Computed values

r²SCAN predicts that the (110) surface of HfTiCu (P4/nmm) (6.5 Å film) has an average distance from each atom to its closest neighbor of 2.617 Å, a geometric slab thickness excluding atomic radii of 4.358 Å and a minimum interatomic distance of 2.538 Å. MACE-MPA-0 (machine-learned potential) gives the Bi_Te defect in BeTe4Zn3 (I-42m, #121) (1 in 16) an energy of substitution of 1.64 eV. GGA-PBEsol predicts that a neutral Hf vacancy (site 2 of 2) in MgHf4Zr5 (P4/mmm) (40-atom cell, from the pure elements) has a ΔE_f of 2.08 eV. r2SCAN+rVV10 predicts that Al2O6PbTi (C2/c, #15) has a conduction-band effective mass of 1.88 m_0. MACE-MPA-0 (machine-learned potential) gives the Ga_Al defect in AlIn2N3 (P63mc, #186) (1 in 8) an energy of substitution of 1.57 eV. BLYP predicts that Al3CoHf3Ni2 (P-62m, #189) has a formation energy per atom of -0.63 eV atom⁻¹. HSE predicts that the (100) surface of BaSrRhO3 (C2/m) (6.5 Å film) (remark: doubtful: it includes the strain energy of another functional's geometry) has an E_surf of 0.55 J m⁻². HSE predicts that the Al5Co2Rh2Ru(010) surface (Cm, #8) (4.1 Å film) has a calculated band gap of 0.00 eV. r2SCAN+D3(BJ)-ATM gives Hf3Zr5O4 (Imm2) a formation energy per atom of -1.91 eV atom⁻¹. r²SCAN predicts that the Te_Ge defect in indium digermanate (Fd-3m, #227) (1 in 8) has a cell length a of 9.849 Å, an average distance from the dopant site to its 6 nearest neighbors of 2.135 Å and an atomic volume change ΔΩ/Ω_0 of 3.439 %. GGA-PBEsol gives the (001) facet of rubidium tetrabromoaurate(III) (P21/c, #14) (8.7 Å film) an ionization energy of 6.65 eV. GGA-PBEsol predicts that a (110) film of EuIn4 (about 9 Å thick, with Sn for the outermost In) has a net magnetization of 1.40 μ_B/atom. GGA-PBEsol predicts that Ga4AlN2P3 (R3m) has a Debye temperature from elastic constants of 452.5 K. r²SCAN gives CuFeSb (P4/nmm, #129) a DOS near E_F (about ±0.2 eV) of 0.389 states/eV per atom, an electron spin polarization in an energy window around E_F of -21.28 % and a largest on-site spin moment of 2.826 μB. In the lab, it shows an ordered moment of 1.5 μB (for Fe, neutron powder diffraction). optB88-vdW gives FePb2Rh4Zn (P4/mmm, #123) a DOS near E_F (about ±0.4 eV) of 0.680 states/eV per atom, an electron spin polarization in an energy window around E_F of -50.13 % and a largest on-site spin moment of 3.024 μB. GGA-PBEsol gives Ge substituting for Sn in Fe4Co2SnSi (P-4m2) (12.5% Ge) a DOS near E_F (about ±0.4 eV) of 0.720 states/eV per atom, an electron spin polarization in an energy window around E_F of -13.45 %, a total spin magnetic moment of the cell of 79.61 μB and a largest on-site spin moment of 2.739 μB. r2SCAN+D3(BJ) gives the Ge_Al defect in AgAlSSe (I212121, #24) (1 in 8) a calculated max. energy gap near E_F of 1.097 eV and a calculated gap between the highest occupied and lowest unoccupied levels of 0.000 eV. GGA-PBEsol gives the F_O defect in NOP (Cc, #9) (1 in 12) an energy of substitution of 2.04 eV. optB88-vdW predicts that the Cl6PdTl2(111) surface (Fm-3m, #225) (11.2 Å film) has an E_surf of 0.22 J m⁻². r²SCAN predicts that the CoGeHf(100) surface (Pnma, #62) (16.0 Å film) has a DOS near E_F (about ±0.2 eV) of 0.661 states/eV per atom. GGA-PBEsol predicts that AsS5Sc6 (C2/m, #12) has a formation energy per atom of -1.93 eV atom⁻¹. LDA gives the Bi_S defect (site 3 of 4) in Hf3PtS8 (C2/m, #12) (1 in 24) (remark: doubtful) a calculated max. energy gap near E_F of 0.359 eV. HSE06+D3(BJ) gives I substituting for Te (next to 2 Hf and 1 Zr) in Hf3ZrS5Te3 (Pm) (1 in 6) (remark: doubtful) a total spin magnetic moment of the cell of 0.487 μB and a largest on-site spin moment of 0.094 μB. GGA-PBEsol gives the (11-20) surface of Co6PdNi (P3m1) (6.3 Å film) a vacuum work function of 4.61 eV.